Simulation summary

intermetallic IrRhAl2 [No. 156] / DFT-r2SCAN / elastic stiffness c13: 92.02 GPa / elastic stiffness c33: 393.0 GPa / elastic stiffness c44: 34.80 GPa / direction-averaged ωp: 6.064 eV / ωp (basal plane): 6.979 eV / Drude plasma energy ħω_p along the c axis: 3.591 eV
intermetallic Ir3Cu [No. 187] / DFT-PBEsol / elastic stiffness c13: 193.8 GPa / elastic stiffness c33: 495.5 GPa / elastic stiffness c44: 92.09 GPa / direction-averaged ωp: 6.655 eV / ωp (basal plane): 7.277 eV / Drude plasma energy ħω_p along the c axis: 5.191 eV
titanium molybdenum germanide TiMoGe2 [No. 99] / DFT-PBEsol / elastic stiffness c13: 107.2 GPa / elastic stiffness c33: 353.1 GPa / elastic stiffness c44: 74.82 GPa / direction-averaged ωp: 5.065 eV / ωp (basal plane): 5.856 eV / Drude plasma energy ħω_p along the c axis: 2.894 eV
LiYTe2 [R-3m] / DFT-PBEsol / elastic stiffness c13: 20.80 GPa / elastic stiffness c33: 56.96 GPa / elastic stiffness c44: 19.42 GPa / polycrystalline Poisson's ratio ν (Hill average): 0.247 / polycrystalline longitudinal sound velocity: 3.526 km s⁻¹ / isotropic aggregate VS: 2.045 km s⁻¹
B3N2As [No. 119] / DFT-PBEsol / elastic stiffness c13: 134.4 GPa / elastic stiffness c33: 520.5 GPa / elastic stiffness c44: 250.2 GPa / polycrystalline Poisson's ratio ν (Hill average): 0.165 / theoretical Vickers hardness (Hv, empirical model): 33.39 GPa / polycrystalline longitudinal sound velocity: 10.93 km s⁻¹
wurtzite ZnO [P63mc], -0.75% biaxial strain in the (0001) plane / DFT-PBEsol / elastic stiffness c13: 116.5 GPa / elastic stiffness c33: 230.8 GPa / elastic stiffness c44: 33.78 GPa / energy difference ΔE with respect to the unstrained lattice: 1.251 meV atom⁻¹ / ⟨σ∥⟩ (tension positive): -1.575 GPa / polycrystalline Poisson's ratio ν (Hill average): 0.382; vs expt.: unstrained ZnO (P63mc): C13 = 106.1 GPa (300 K), C33 = 210.9 GPa (single crystal, 300 K), Poisson's ratio = 0.358 (single crystal); unstrained ZnO (hexagonal, P63mc): C44 = 42.5 GPa (single crystal, 293 K)
wurtzite CdSe [P63mc] / DFT-PBEsol / elastic stiffness c13: 38.03 GPa / elastic stiffness c33: 82.38 GPa / elastic stiffness c44: 12.69 GPa / polycrystalline Poisson's ratio ν (Hill average): 0.370 / polycrystalline longitudinal sound velocity: 3.576 km s⁻¹ / isotropic aggregate VS: 1.623 km s⁻¹; vs expt.: C13 = 39.3 GPa (at room temperature, on a single crystal), C33 = 83.55 GPa (hexagonal, single crystal, 298 K), C44 = 13.15 GPa (single crystal, 300 K), Poisson's ratio = 0.37, longitudinal speed of sound = 3.57 km/s (single crystal, low temperature, resonant Brillouin scattering), transverse speed of sound = 1540 m/s (hexagonal, class 6mm, piezoelectrically stiffened shear mode v4D)
KYS2 [R-3m] / DFT-PBEsol / elastic stiffness c13: 25.98 GPa / elastic stiffness c33: 77.50 GPa / elastic stiffness c44: 28.97 GPa / polycrystalline Poisson's ratio ν (Hill average): 0.236 / polycrystalline longitudinal sound velocity: 5.237 km s⁻¹ / isotropic aggregate VS: 3.077 km s⁻¹
Al2SeS [R3m] / rev-vdW-DF2 / elastic stiffness c13: 10.06 GPa / elastic stiffness c33: 36.22 GPa / elastic stiffness c44: 9.39 GPa / polycrystalline Poisson's ratio ν (Hill average): 0.246
hafnium niobium carbide HfNbC2 [No. 123] / DFT-PBEsol / elastic stiffness c13: 106.0 GPa / elastic stiffness c33: 662.1 GPa / elastic stiffness c44: 183.1 GPa / direction-averaged ωp: 6.135 eV / ωp (basal plane): 5.924 eV / Drude plasma energy ħω_p along the c axis: 6.536 eV
ε-TiH2 [I4/mmm] / DFT-r2SCAN / elastic stiffness c13: 116.8 GPa / elastic stiffness c33: 185.5 GPa / elastic stiffness c44: 19.82 GPa / direction-averaged ωp: 3.247 eV / ωp (basal plane): 3.182 eV / Drude plasma energy ħω_p along the c axis: 3.374 eV
epsilon-ZrH2 [I4/mmm] / DFT-PBEsol / elastic stiffness c13: 113.8 GPa / elastic stiffness c33: 158.8 GPa / elastic stiffness c44: 36.26 GPa / polycrystalline Poisson's ratio ν (Hill average): 0.386 / polycrystalline longitudinal sound velocity: 5.702 km s⁻¹ / isotropic aggregate VS: 2.457 km s⁻¹
intermetallic NbTa3 [No. 123] / DFT-PBEsol / elastic stiffness c13: 162.4 GPa / elastic stiffness c33: 284.4 GPa / elastic stiffness c44: 67.28 GPa / direction-averaged ωp: 8.785 eV / ωp (basal plane): 8.736 eV / Drude plasma energy ħω_p along the c axis: 8.882 eV
InB2N3 [No. 156] / DFT-PBEsol / elastic stiffness c13: 115.8 GPa / elastic stiffness c33: 678.8 GPa / elastic stiffness c44: 96.96 GPa / polycrystalline Poisson's ratio ν (Hill average): 0.297 / polycrystalline longitudinal sound velocity: 8.112 km s⁻¹ / isotropic aggregate VS: 4.362 km s⁻¹
wurtzite BAs [No. 186] / DFT-PBE / elastic stiffness c13: 23.43 GPa / elastic stiffness c33: 356.6 GPa / elastic stiffness c44: 105.7 GPa / polycrystalline Poisson's ratio ν (Hill average): 0.137 / theoretical Vickers hardness (Hv, empirical model): 19.12 GPa / polycrystalline longitudinal sound velocity: 7.681 km s⁻¹; vs expt.: BAs (cubic, F-43m): Poisson's ratio = 0.22; BAs (sphalerite, F-43m): Knoop hardness = 1900 kgf/mm²
potassium indium telluride KInTe2 [No. 140] / DFT-PBEsol / elastic stiffness c13: 8.37 GPa / elastic stiffness c33: 53.47 GPa / elastic stiffness c44: 10.09 GPa / polycrystalline Poisson's ratio ν (Hill average): 0.247 / polycrystalline longitudinal sound velocity: 2.616 km s⁻¹ / isotropic aggregate VS: 1.517 km s⁻¹
AgLi [I41/amd] / DFT-PBEsol / elastic stiffness c13: 50.29 GPa / elastic stiffness c33: 82.05 GPa / elastic stiffness c44: 35.19 GPa / polycrystalline Poisson's ratio ν (Hill average): 0.328 / polycrystalline longitudinal sound velocity: 3.619 km s⁻¹ / isotropic aggregate VS: 1.830 km s⁻¹
AlB2-type VB2 / DFT-PBEsol / elastic stiffness c13: 132.9 GPa / elastic stiffness c33: 513.6 GPa / elastic stiffness c44: 242.8 GPa / polycrystalline Poisson's ratio ν (Hill average): 0.166 / polycrystalline longitudinal sound velocity: 11.08 km s⁻¹ / isotropic aggregate VS: 7.008 km s⁻¹
potassium niobium oxide KNbO2 [No. 194] / DFT-PBEsol / elastic stiffness c13: 56.80 GPa / elastic stiffness c33: 298.4 GPa / elastic stiffness c44: 74.84 GPa / polycrystalline Poisson's ratio ν (Hill average): 0.238 / polycrystalline longitudinal sound velocity: 7.180 km s⁻¹ / isotropic aggregate VS: 4.210 km s⁻¹
MgZnO2 [P4/mmm], +1.2% biaxial strain in the (001) plane / DFT-PBEsol / elastic stiffness c13: 120.9 GPa / elastic stiffness c33: 296.8 GPa / elastic stiffness c44: 112.0 GPa / energy difference ΔE with respect to the unstrained lattice: 1.926 meV atom⁻¹ / ⟨σ∥⟩ (tension positive): 3.328 GPa / polycrystalline Poisson's ratio ν (Hill average): 0.263
L10 PtZn [P4/mmm], at 5 GPa / DFT-PBEsol / elastic stiffness c13: 199.0 GPa / elastic stiffness c33: 268.3 GPa / elastic stiffness c44: 102.6 GPa / polycrystalline Poisson's ratio ν (Hill average): 0.342 / polycrystalline longitudinal sound velocity: 4.624 km s⁻¹ / isotropic aggregate VS: 2.267 km s⁻¹
TiHfCAs [No. 156] / DFT-PBEsol / elastic stiffness c13: 129.0 GPa / elastic stiffness c33: 229.7 GPa / elastic stiffness c44: 32.92 GPa / direction-averaged ωp: 3.930 eV / ωp (basal plane): 4.391 eV / Drude plasma energy ħω_p along the c axis: 2.786 eV
alpha-Ti [P63/mmc] / DFT-PBEsol / elastic stiffness c13: 82.07 GPa / elastic stiffness c33: 197.6 GPa / elastic stiffness c44: 41.54 GPa; vs expt.: C13 = 69 GPa (hcp), C33 = 180.7 GPa (hcp, single crystal, 298 K), C44 = 47 GPa (hcp, single crystal)
hexagonal NiTe / DFT-r2SCAN / elastic stiffness c13: 71.41 GPa / elastic stiffness c33: 152.5 GPa / elastic stiffness c44: 27.02 GPa / direction-averaged ωp: 5.784 eV / ωp (basal plane): 5.312 eV / Drude plasma energy ħω_p along the c axis: 6.627 eV
tantalum titanium carbide TaTiC2 [No. 123] / DFT-PBEsol / elastic stiffness c13: 113.8 GPa / elastic stiffness c33: 704.9 GPa / elastic stiffness c44: 199.1 GPa / polycrystalline Poisson's ratio ν (Hill average): 0.202 / polycrystalline longitudinal sound velocity: 7.844 km s⁻¹ / isotropic aggregate VS: 4.796 km s⁻¹
MgHgS2 [P-4m2] / DFT (LDA) / elastic stiffness c13: 56.62 GPa / elastic stiffness c33: 69.46 GPa / elastic stiffness c44: 24.83 GPa / polycrystalline Poisson's ratio ν (Hill average): 0.378 / polycrystalline longitudinal sound velocity: 4.076 km s⁻¹ / isotropic aggregate VS: 1.807 km s⁻¹
Mo2AsSb [No. 187] / DFT-r2SCAN / elastic stiffness c13: 139.1 GPa / elastic stiffness c33: 355.1 GPa / elastic stiffness c44: 142.4 GPa / polycrystalline Poisson's ratio ν (Hill average): 0.261 / polycrystalline longitudinal sound velocity: 5.774 km s⁻¹ / isotropic aggregate VS: 3.283 km s⁻¹
intermetallic PdCuSn2 [No. 164] / DFT-r2SCAN / elastic stiffness c13: 76.29 GPa / elastic stiffness c33: 164.4 GPa / elastic stiffness c44: 61.58 GPa / direction-averaged ωp: 7.404 eV / ωp (basal plane): 7.883 eV / Drude plasma energy ħω_p along the c axis: 6.338 eV
zirconium vanadium carbide ZrVC2 [No. 160] / DFT-PBEsol / elastic stiffness c13: 130.4 GPa / elastic stiffness c33: 281.2 GPa / elastic stiffness c44: 34.84 GPa / polycrystalline Poisson's ratio ν (Hill average): 0.377 / polycrystalline longitudinal sound velocity: 6.874 km s⁻¹ / isotropic aggregate VS: 3.052 km s⁻¹
NiCuRu [P3m1] / DFT-PBEsol / elastic stiffness c13: 135.6 GPa / elastic stiffness c33: 395.4 GPa / elastic stiffness c44: 89.03 GPa / direction-averaged ωp: 6.059 eV / ωp (basal plane): 6.462 eV / Drude plasma energy ħω_p along the c axis: 5.159 eV
Ca2AsCl [No. 166] / PBEsol+D3 / elastic stiffness c13: 25.80 GPa / elastic stiffness c33: 49.59 GPa / elastic stiffness c44: 26.55 GPa / polycrystalline Poisson's ratio ν (Hill average): 0.244 / polycrystalline longitudinal sound velocity: 4.759 km s⁻¹ / isotropic aggregate VS: 2.770 km s⁻¹
intermetallic RhCuIn2 [No. 123] / DFT-PBEsol / elastic stiffness c13: 126.1 GPa / elastic stiffness c33: 150.0 GPa / elastic stiffness c44: 61.19 GPa / direction-averaged ωp: 5.670 eV / ωp (basal plane): 5.300 eV / Drude plasma energy ħω_p along the c axis: 6.344 eV